Comparing methods with experiment: volume

C9H8N2O (P21)
- expt.: 9.17 Å³/atom (130 K, diffraction)
- calculated, r2SCAN+rVV10: 8.73 Å³/atom

orthorhombic CaCl2 (Pnnm)
- expt.: 28.09 Å³/atom (diffraction)
- calculated, HSE06: 28.77 Å³/atom
- calculated, PBE0: 28.75 Å³/atom
- calculated, PBE: 29.07 Å³/atom
- calculated, PBEsol: 27.31 Å³/atom
- calculated, r²SCAN: 28.08 Å³/atom

Ce6Pd6P17 (I-43m)
- expt.: 19.05 Å³/atom (diffraction)
- calculated, r²SCAN: 19.42 Å³/atom

NaB3O5 (P21/c)
- expt.: 11.12 Å³/atom (diffraction)
- calculated, PBE0: 11.26 Å³/atom
- calculated, HSE06: 11.13 Å³/atom
- calculated, PBEsol: 11.22 Å³/atom
- calculated, r2SCANh: 10.99 Å³/atom
- calculated, LDA: 10.61 Å³/atom

Cu2C3N3H5I2 (P-1)
- expt.: 15.11 Å³/atom (293 K, diffraction)
- calculated, r2SCAN+rVV10: 14.43 Å³/atom

CdC4HO4N3·2H2O (P21/c)
- expt.: 10.47 Å³/atom (298 K, diffraction)
- calculated, r2SCAN+rVV10: 10.16 Å³/atom

Cr2UO6 (P-31m)
- expt.: 11.07 Å³/atom (diffraction)
- calculated, r2SCAN+U: 11.15 Å³/atom
- calculated, r²SCAN: 11.09 Å³/atom
- calculated, r2SCAN+rVV10: 11.01 Å³/atom

MnPtF6 (R-3)
- expt.: 13.30 Å³/atom (diffraction)
- calculated, PBEsol: 13.84 Å³/atom
- calculated, r2SCAN+U: 13.23 Å³/atom
- calculated, PBE: 14.64 Å³/atom
- calculated, HSE06: 14.28 Å³/atom
- calculated, r²SCAN: 13.27 Å³/atom